HgZn2SeTe2 (#156), +3% (10-10) biaxial strain / PBEsol / volume 29 A^3/atom
PtSn3P2 (#1), -2.4% (001) biaxial strain / PET-MAD-S 1.6 (machine-learned potential) / volume 22 A^3/atom
Mg3ZnO4 (#123) / PET-OMAD-S (machine-learned potential) / volume 9 A^3/atom
Sr2OCl2 (#65) / r2SCAN / volume 24 A^3/atom
Al3Sn (#139) / PBE+D3(BJ) / volume 19 A^3/atom
In3GaSe4 (#156), +2% (10-10) biaxial strain / MACE-MPA-0+D3(BJ) (machine-learned potential) / volume 30 A^3/atom
RbO4I (#216) / PBE+D3 / volume 24 A^3/atom; vs experiment: RbO4I (I41/a): volume 19.04 Å³/atom (diffraction)
Al2PSb (#160), external pressure of 6 GPa / PET-OMat-S (machine-learned potential) / volume 23 A^3/atom
zinc-blende SnC (#216) / PET-OMAD-S (machine-learned potential) / volume 16 A^3/atom
CdZn3Se4 (#6) / PBEsol / volume 24 A^3/atom
ZrSi3O8 (#5), external pressure of 9 GPa / MACE-MPA-0 (machine-learned potential) / volume 10 A^3/atom
Ir2Al9 (#14), -2.4% uniaxial deformation along [001] / PET-OMat-S (machine-learned potential) / volume 16 A^3/atom; vs experiment: unstrained Ir2Al9 (P21/c): volume 16.23 Å³/atom (diffraction)
YInN2 (#166) / PET-OMat-S (machine-learned potential) / volume 14 A^3/atom
In6AlP3Sb4 (#160), external pressure of 0.5 GPa / PET-OMat-S (machine-learned potential) / volume 31 A^3/atom
Zr5CuSn3 (#193) / LAK / volume 22 A^3/atom
Co2Ni2SiGe (#6), +1.5% uniaxial deformation along [001] / PBE / volume 11 A^3/atom
Zn3S2Se (#8) / PBEsol / volume 20 A^3/atom
Li5NbO5 (#12) / PBE / volume 10 A^3/atom
HfSiO4 (#31) / PBEsol / volume 10 A^3/atom; vs experiment: HfSiO4 (I41/amd): volume 10.73 Å³/atom (diffraction)
La2GaInO6 (R-3) / LDA / volume 12 A^3/atom
graphite (C) (P63/mmc), +3% biaxial strain in the (0001) plane / r2SCAN+rVV10 / volume 9 A^3/atom; vs experiment: unstrained C (P63/mmc): volume 8.82 Å³/atom (diffraction)
In3BP4 (#215) / PBEsol / volume 21 A^3/atom
LiCH3Se3 (#33) / PBE+D3(BJ) / volume 20 A^3/atom
Pb2ZrSnO6 (#25) / LDA / volume 14 A^3/atom